Simulation summary

Compound & Space group & Theory & Calculated band gap [eV] & measured \\
\hline
orthorhombic strontium fluoroberyllate (SrBeF$_4$) & Pna2$_1$, no. 33 & DD-r²SCANH with spin-orbit coupling & 13.74 & - \\
cubic RhRuZr$_2$ & Fm$\bar{3}$m, no. 225 & DFT (r2SCAN) & 0.00 & - \\
rhombohedral SnZrO$_3$ & R3m, no. 160 & DD-r²SCANH with spin-orbit coupling & 4.32 & - \\
CsTl(NO3)2 & Pmm2 & DFT (r2SCAN) & 3.42 & - \\
GaCsSe$_2$-mC16 & - & r²SCAN+rVV10 & 2.91 & - \\
tetragonal thallium monoselenide & - & G0W0 with spin-orbit coupling & 0.92 & band gap = 0.74 eV (298 K) \\
OsAsP & Pmn21 & hybrid DFT (HSE06) & 1.36 & - \\
orthorhombic SiNCl & Pca2$_1$, no. 29 & r²SCAN+D4 & 6.13 & - \\
Cu4Te3Se & Pmm2 & r²SCAN+rVV10 & 0.00 & - \\
monoclinic OsPS & P2$_1$/c, no. 14 & hybrid DFT (HSE06) & 1.67 & - \\
monoclinic barium thiocyanate (Ba(SCN)$_2$) & C2/c, no. 15 & DD-r²SCANH with spin-orbit coupling & 5.92 & - \\
LiSbO3 & C2/m & DD-r²SCANH with spin-orbit coupling & 6.38 & - \\
tetragonal SnF$_3$ & I4/mmm, no. 139 & DFT (r2SCAN) & 1.42 & - \\
CaSnO3 & R-3 & hybrid DFT (HSE06) & 4.80 & band gap = 4.4 eV (powder, optical absorption) \\
trigonal Ca$_2$OF$_2$ & P$\bar{3}$m1, no. 164 & hybrid DFT (HSE06) & 6.70 & - \\
chalcopyrite Ga$_{0.5}$Al$_{0.5}$As & - & hybrid DFT (HSE06) & 2.02 & - \\
orthorhombic TiAc$_2$Ge$_2$O$_9$ & I222, no. 23 & DFT (r2SCAN) & 2.46 & - \\
monoclinic MgAgF$_5$ & C2/c, no. 15 & hybrid DFT (HSE06) & 3.26 & - \\
Zn2GaTe2Cl3 & Cm & r²SCAN+rVV10 & 1.80 & - \\
monoclinic TlPtRb & P2$_1$/m, no. 11 & DFT (r2SCAN) & 0.00 & - \\
rhombohedral lithium bismuthate (LiBiO$_3$) & R3c, no. 161 & rev-vdW-DF2 & 0.74 & LiBiO3 (Pccn): band gap = 1.63 eV \\
hexagonal potassium peroxide (K$_2$O$_2$) & P$\bar{6}$2m, no. 189 & DD-r²SCANH & 6.60 & - \\
tetragonal antimony(III) oxide (Sb$_2$O$_3$) & P4$_2$/nmc, no. 137 & hybrid DFT (HSE06) & 2.83 & Sb2O3 (Fd-3m): optical gap = 4.0 eV (roughly, for indirect transitions, at an unstated temperature, by optical measurements) \\
orthorhombic TiZrBa$_2$O$_6$ & Amm2, no. 38 & hybrid DFT (HSE06) & 4.33 & TiZrBa2O6 (alloy, Pm-3m): band gap = 3.3 eV (diffuse reflectance) \\
NeCs2PdI6 & Fm-3m & hybrid DFT (HSE06) & 0.98 & - \\
tetragonal barium cyanamide & - & hybrid DFT (HSE06) & 3.81 & - \\
NaSn2F5 & I4/mmm & hybrid DFT (HSE06) & 4.33 & - \\
half-Heusler ScPdSb & F-43m & hybrid DFT (HSE06) & 0.47 & band gap = 0.23 eV \\
NaCuCO3 & P21/m & hybrid DFT (HSE06) & 3.10 & - \\
orthorhombic cesium tin tribromide & Pnma, no. 62 & G0W0 with spin-orbit coupling & 1.54 & - \\
BaYb2SiO5 & I4/mcm & DFT (r2SCAN) & 0.36 & - \\
PtGeTe & Pca21 & hybrid DFT (HSE06) & 0.35 & - \\